DFT results

Within SevenNet-l3i5+D3(BJ) (machine-learned potential), CsAcO2 (cesium actinium oxide) (space group P6_3/mmc, hexagonal) is found to have a volume per atom of 22.1 A^3/atom.

In experiments on RuB2 (Pmmn), the volume is 8.97 Å³/atom (diffraction). Within rMS-RPBEl, RuB2 (ruthenium boride) (space group Pmmn, orthorhombic) is found to have a volume per atom of 9.0 A^3/atom.